Mn2S7 (C2) | DFT-PBE | volume per atom 27 Å³/atom
TlO (R-3m) | DFT (r2SCAN) | volume per atom 17 Å³/atom
TlMnTe2 (R-3m) | DFT (r2SCAN) | volume per atom 29 Å³/atom
ThUF9 (P422) | r2SCAN+U | volume per atom 13 Å³/atom
Ba3CeNiO6 (R-3c) | DFT (r2SCAN) | volume per atom 16 Å³/atom
Pa2OsIr (Amm2) | DFT (r2SCAN) | volume per atom 21 Å³/atom
SrCaBr4 (R-3m) | vdW-DF3-opt2 | volume per atom 34 Å³/atom
AsSeI (P3m1) | r2SCAN+rVV10 | volume per atom 29 Å³/atom; vs expt.: AsSeI (P21/c): volume 30.09 Å³/atom (diffraction)
CsPt2IrSe6 (P-31m) | r2SCAN+rVV10 | volume per atom 30 Å³/atom
Cs2S (P42/mnm) | DFT-PBE | volume per atom 56 Å³/atom; vs expt.: Cs2S (Pnma): volume 39.93 Å³/atom (diffraction)
Nd2Dy4O9 (Cm) | DFT (r2SCAN) | volume per atom 14 Å³/atom
Pt3Pb4Bi (P63/mmc) | DFT (r2SCAN) | volume per atom 25 Å³/atom
LaBiO2Te (Cmcm) | r2SCAN+D4 | volume per atom 21 Å³/atom
Rb4Au3I7 (R3m) | DFT-PBE | volume per atom 71 Å³/atom
MnAg7O2 (C2/m) | DFT (r2SCAN) | volume per atom 15 Å³/atom
CaWO4 (I41/a) | DFT (r2SCAN) | volume per atom 13 Å³/atom; vs expt.: volume 13.02 Å³/atom (298 K, diffraction)
HgFe2Se4 (I-4) | r2SCAN+rVV10 | volume per atom 25 Å³/atom
Ba3SrTi2Re2O12 (P63/mmc) | DFT (r2SCAN) | volume per atom 13 Å³/atom
ScTaBe2B2 (P-3m1) | DFT (r2SCAN) | volume per atom 11 Å³/atom
Co7Ni (P4/nmm) | DFT (r2SCAN) | volume per atom 11 Å³/atom
BOF (P41) | r2SCAN0 | volume per atom 12 Å³/atom
La2ScGaO6 (R-3) | DFT (r2SCAN) | volume per atom 13 Å³/atom
Sm2Pt2Pb (P4/mbm) | DFT-PBE | volume per atom 24 Å³/atom
TlTh2Te6 (Immm) | DFT-PBEsol | volume per atom 34 Å³/atom
NaCrO2 (Fd-3m) | DFT (r2SCAN) | volume per atom 10 Å³/atom
BeHF (P32) | r2SCAN+rVV10 | volume per atom 9 Å³/atom
BaMnO3 (R-3m) | DFT (r2SCAN) | volume per atom 13 Å³/atom; vs expt.: BaMnO3 (P63/mmc): volume 13.03 Å³/atom (diffraction)
SiO2 (I-43m) | DFT (r2SCAN) | volume per atom 19 Å³/atom; vs expt.: SiO2 (P3221): volume 12.56 Å³/atom (diffraction)
M-YTaO4 | r2SCANh | volume per atom 12 Å³/atom; vs expt.: YTaO4 (P2/c): volume 12.21 Å³/atom (diffraction)
Zn(N3)2 (C2) | DFT (r2SCAN) | volume per atom 14 Å³/atom
AsP3 (R3) | DFT (r2SCAN) | volume per atom 21 Å³/atom
PuO3 (Pm-3m) | DFT (r2SCAN) | volume per atom 17 Å³/atom